* CaF2 (Fm-3m): PBE energy of formation -3.9 eV/atom; vs measured: formation enthalpy = -1228 kJ/mol (fluorite, 298.15 K)
* LuCu5 (F-43m): r2SCAN energy of formation -0.2 eV/atom; vs measured: formation enthalpy = -112.8 kJ/mol (powder, direct synthesis calorimetry)